| Formula | Symmetry | Case | expt. | Method | Remark | Result |
|---|---|---|---|---|---|---|
| Ba<sub>2</sub>SO | P-4m2 | - | - | PBEsol | - | Voigt–Reuss–Hill shear modulus 3.72 GPa; isotropic Young's modulus in the Voigt–Reuss–Hill (VRH) scheme 10.81 GPa; E<sub>mix</sub> (ref. BaO and BaS, both F-43m) 44.87 meV atom⁻¹; isotropic Poisson ratio (VRH) 0.452; Debye temperature from elastic wave velocities 101.0 K |
| Y<sub>2</sub>Pt<sub>2</sub>In (100) | P4/mbm | slab thickness = 3.8 Å | - | PBEsol | doubtful | density of states N(E) averaged over approximately E<sub>F</sub> ± 0.2 eV 0.922 states/eV per atom |
| RhPt2Zn4 | I4/mmm | neutral N interstitial, 28-atom cell | - | HSE06 | - | density of states N(E) averaged over approximately E<sub>F</sub> ± 0.4 eV 0.221 states/eV per atom |
| ZnCd<sub>4</sub>S<sub>4</sub>Se | P1 | - | - | PBEsol | - | electron effective mass 0.11 m0 |
| delta-YH2 | Fm-3m | - | bulk modulus 85.34 GPa (polycrystal, resonant ultrasound spectroscopy) | r²SCAN | - | incompressibility 85 GPa |
| TiCo<sub>5</sub> | Cmmm | - | - | LDA | - | net magnetization 0.86 μ_B/atom |
| ZrNiCuAl (110) | F-43m | slab thickness = 6.5 Å | - | mTASK | - | calculated E<sub>gap</sub> 0.00 eV |
| GaAlNP | P3m1 | - | - | PET-OMat-S (machine-learned potential) | - | formation energy from the elements -0.41 eV per atom |
| HfZrI<sub>4</sub>Cl<sub>2</sub> | C2 | - | - | r²SCAN+D3(BJ) | - | mean I–neighbor distance (2 nearest neighbors) 2.884 Å |
| K<sub>4</sub>W<sub>2</sub>OCl<sub>10</sub> | I4/mmm | - | - | PBEsol | - | density of states N(E) averaged over approximately E<sub>F</sub> ± 0.4 eV 0.603 states/eV per atom |
| Y<sub>3</sub>ZrIr<sub>8</sub> | Cm | - | - | MS-PBEl | doubtful: the average over energy may be far from the value at the Fermi level itself, and can even change the other way | density of states N(E) averaged over approximately E<sub>F</sub> ± 0.4 eV 0.739 states/eV per atom |
| Ba<sub>3</sub>CaIr<sub>2</sub>O<sub>9</sub> | P-3m1 | - | - | LDA | - | density of states N(E) averaged over approximately E<sub>F</sub> ± 0.4 eV 0.634 states/eV per atom; highest spin magnetic moment among all atomic sites 0.001 Bohr magnetons |
| Hf6NbC7 | R-3m | neutral Hf vacancy (site 3 of 3), 42-atom cell, from the pure elements | - | r²SCAN+rVV10 | - | formation energy E<sub>f</sub> 10.18 eV |
| Sc<sub>3</sub>Al<sub>3</sub>N<sub>2</sub>O<sub>6</sub> | C2/m | Y replacing Sc (Y<sub>Sc</sub>) (4-fold site), on 1 of 6 sublattice sites | - | r²SCAN+rVV10 | - | calculated widest gap in the density of states around E<sub>F</sub> 3.289 eV; calculated energy gap between occupied and unoccupied states 3.289 eV |
| HfSnO<sub>4</sub> | - | film with its surfaces parallel to the (001) planes, ≈10-Å-thick layer with the outermost O substituted by S, indices in the ordered crystal's lattice basis | - | r²SCAN | - | ionisation energy 6.97 eV |
| PdNb<sub>2</sub>Te<sub>6</sub> | C2/m | - | - | HSE06+D3(BJ) | - | density of states N(E) averaged over approximately E<sub>F</sub> ± 0.2 eV 0.226 states/eV per atom |
| D022 TaAl<sub>3</sub> | - | Nb replacing Ta (Nb<sub>Ta</sub>), on 1 of 9 sublattice sites | - | MACE-MPA-0 (machine-learned potential) | - | substitution energy E<sub>sub</sub> -0.45 eV |
| MnSnSe<sub>4</sub> | - | neutral Se antisite on the Sn site (Se<sub>Sn</sub>) in a sheet, 36-atom supercell, referenced to the pure elements | - | MACE-MPA-0 (machine-learned potential) | - | formation energy E<sub>f</sub> 1.36 eV |
| BiSb<sub>3</sub>Se<sub>4</sub>Te<sub>2</sub> | Cm | isolated sheet, 1 layer thick | - | rev-vdW-DF2 | - | ionisation energy 5.78 eV |
| NbWMo<sub>6</sub> | P4/mmm | - | - | r²SCAN | - | density of states N(E) averaged over approximately E<sub>F</sub> ± 0.4 eV 0.478 states/eV per atom |
| Ir<sub>2</sub>AuZn<sub>3</sub> | P4/mmm | - | - | r²SCAN+SOC | - | calculated E<sub>gap</sub> 0.00 eV |
| Ca2RhGeSn | C2/m | neutral Ge vacancy, 30-atom cell, from the pure elements | - | r²SCAN | - | formation energy E<sub>f</sub> 2.51 eV |
| monoclinic Ga2S3 | Cc | As substituting for S (site 1 of 3), 1 in 24 | - | optB88-vdW | - | net μ<sub>spin</sub> per cell 1 Bohr magnetons; highest spin magnetic moment among all atomic sites 0.583 Bohr magnetons |
| CuGeO<sub>3</sub> | - | neutral O vacancy (V<sub>O</sub>) (site 2 of 3) in a sheet, 30-atom supercell, referenced to the pure elements | - | r²SCAN | not the ground state | formation energy E<sub>f</sub> 3.52 eV |
| Rh<sub>2</sub>PdAl<sub>3</sub> | P4/mmm | Au replacing Pd (Au<sub>Pd</sub>), on 1 of 4 sublattice sites | - | MACE-MPA-0 (machine-learned potential) | - | substitution energy E<sub>sub</sub> 1.22 eV |
| AlBAs<sub>2</sub> (100) | P-4m2 | slab thickness = 5.5 Å | - | LDA | doubtful: it includes the strain energy of another functional's geometry | surface formation energy 1.13 J/m² |
| Mg<sub>5</sub>Pt<sub>3</sub> (101) | I4/mcm | slab thickness = 11.7 Å | - | PBEsol | - | surface formation energy 1.15 J/m² |
| Cu<sub>3</sub>PSSe<sub>3</sub> | Cm | Bi replacing Se (Bi<sub>Se</sub>) (site 1 of 2), on 1 of 12 sublattice sites | - | PBEsol | - | substitution energy E<sub>sub</sub> 1.34 eV |
| SnTe<sub>2</sub> (0001) | P-3m1 | slab thickness = 17.1 Å | - | HSE06 | - | work function φ 5.08 eV |
| BaZn2Sb2 | P-3m1 | (11-20) surface, 9.1 Å film | - | r²SCAN | - | ionisation energy 3.66 eV |
| Y<sub>5</sub>Bi<sub>4</sub>S | I4/m | - | - | HSE03 | - | density of states N(E) averaged over approximately E<sub>F</sub> ± 0.2 eV 0.218 states/eV per atom |
| Ru | R-3m | neutral lattice vacancy (V<sub>Ru</sub>) (site 1 of 2), cell size N<sub>atoms</sub> = 36 | - | r²SCAN | - | average outward displacement of the defect's nearest neighbors 0.008 Å; largest displacement of a host atom 0.058 Å |